Calculated properties

PW91 gives the (001) NiCu₂ surface (space group I4/mmm, tetragonal) (5.3 Å thick film) a surface energy of 1.87 J/m². DFT-r2SCAN gives oxygen on the nitrogen site (ON) in NaBa₃N (space group P6₃/mmc, hexagonal) (1/6 substitution) a substitution energy of -3.39 eV. PBE+D3(BJ) predicts that a sheet of 4H-SnS2 (space group P63mc) (1 layer) has a formation energy of -0.48 eV per atom. HSE06@PBE predicts that the (110) chalcopyrite magnesium silicon nitride surface (space group I4̄2d, tetragonal) (4.9 Å thick film) has a theoretical smallest direct gap of 3.426 eV. As measured, MgSiN2 (Pna21) has a smallest direct gap of 6.35 eV (film, optical transmittance). DFT-PBE gives a neutral tungsten vacancy defect (VW) (site 2 of 2) in ordered WGe₀.₅Si₀.₅O₄ (space group Pmmm, orthorhombic) (supercell of 36 atoms) a density of states within about 0.4 eV of the Fermi level of 0.190 states/eV per atom. DFT-PBEsol predicts that cadmium on the magnesium site (CdMg) in ordered Mg₀.₂₅Zn₀.₇₅O (space group P3m1, trigonal) (1/4 substitution) has a theoretical widest gap near the Fermi level of 0.912 eV and a theoretical gap between filled and empty levels of 0.912 eV. When Mg0.25Zn0.75O (alloy, wurtzite, P63mc) is measured, the band gap is 3.8 eV (film, 300 K, optical absorption). DFT-PBE gives a neutral platinum-on-germanium antisite defect (PtGe) in PtPdGeSi (space group Pmn2₁, orthorhombic) (supercell of 32 atoms) a density of states within about 0.4 eV of the Fermi level of 0.259 states/eV per atom. GLLB-SC predicts that orthorhombic SiP2 (space group Pbam) has a mean electron effective mass of 0.33 electron masses. PBE+D3(BJ) gives an atomically thin sheet of ordered W₀.₅Mo₀.₅STe (space group Pm, monoclinic) (2-layer) a density of states within about 0.2 eV of the Fermi level of 0.346 states/eV per atom. WC predicts that the (110) LiPd₂Sb surface (space group Fm3̄m, cubic) (4.5 Å thick film) has a surface energy of 0.91 J/m². DFT-PBE predicts that a (0001) film of Ga2O3 (about 9 Å thick, with In for the outermost Ga) has a mean distance to the nearest neighbour of 1.934 Å, a height between the outermost atoms of 7.479 Å and a distance from a replaced site to the nearest atom of the rest of the film of 1.991 Å. DFT-r2SCAN gives the (010) ordered In₀.₇₅Ga₀.₂₅Sb surface (space group Cm, monoclinic) (4.6 Å thick film) (remark: doubtful: it includes the strain energy of another functional's geometry) a surface energy of 0.37 J/m². DFT (LDA) gives α-Si3N4 (space group P31c) (remark: doubtful) a hole mass (harmonic mean over directions) of 1.381 m_e. LDA (VWN) predicts that CdSn₂Cl₆ (space group P3̄1m, trigonal) has a mean electron effective mass of 0.37 electron masses. DFT-PBE predicts that Sc₂PBr₃ (space group P4/mmm, tetragonal) has a lattice constant a of 5.375 Å and a lattice constant c of 5.315 Å. DFT-PBEsol predicts that AlB₅N₆ (space group P6̄2m, hexagonal) has a theoretical band gap of 3.76 eV.